According to HSE12s, SnTi3O7 (P21/m) has a theoretical widest gap near the Fermi level of 2.712 eV and a theoretical gap between filled and empty levels of 2.712 eV.

At the HSE06 hybrid DFT level, a Ti atom occupying an Y lattice site in rhombohedral Mo1 O6 Y3 (R-3, no. 148) (dopant: Ti, 8.33%) shows a theoretical widest gap near the Fermi level of 2.709 eV, a theoretical gap between filled and empty levels of 2.709 eV, a net spin moment of the cell of 13 μB and a largest spin moment on one atom of 1.981 μB.

According to GW (G0W0@r²SCAN), monoclinic Cd1 Se4 Te2 Zn5 (Cm, no. 8) has a theoretical widest gap near the Fermi level of 1.641 eV and a theoretical gap between filled and empty levels of 1.641 eV.

According to r2SCAN meta-GGA, monoclinic Mn1 Sb4 Se7 (C2/m, no. 12) (remark: not the ground state) has a theoretical widest gap near the Fermi level of 0.490 eV and a theoretical gap between filled and empty levels of 0.490 eV.

According to HSE06 hybrid DFT, a Ge atom occupying a Bi lattice site in triclinic Bi1 O6 V1 Zn2 (P-1, no. 2) (1 of 4 replaced) has a theoretical widest gap near the Fermi level of 2.144 eV, a theoretical gap between filled and empty levels of 2.144 eV, a net spin moment of the cell of 1 μB and a largest spin moment on one atom of 0.166 μB. When undoped Bi1 O6 V1 Zn2 (P-1) is measured, the band gap is 2.4 eV (powder, diffuse reflectance).

At the HSE06 hybrid DFT level, an In atom occupying a Mn lattice site in a sheet of Cl3 H1 Mn1 (1 of 6 replaced) (remark: not the ground state) shows a theoretical widest gap near the Fermi level of 1.941 eV, a theoretical gap between filled and empty levels of 1.204 eV, a net spin moment of the cell of 26 μB and a largest spin moment on one atom of 4.582 μB.

At the PBE0-1/3 level, a Hf atom occupying a Nb lattice site (site 2 of 4) in triclinic Nb4 O12 V1 (P1, no. 1) (1 of 8 replaced) shows a theoretical widest gap near the Fermi level of 4.702 eV, a theoretical gap between filled and empty levels of 4.702 eV, a net spin moment of the cell of 1 μB and a largest spin moment on one atom of 0.815 μB.

According to HSE06 hybrid DFT, a neutral vanadium-on-Cu antisite defect (2-fold site) in vesignieite BaH₂Cu₃V₂O₁₀ (C2/m, no. 12) (36-atom supercell) (remark: not the ground state; doubtful) has a theoretical widest gap near the Fermi level of 1.919 eV.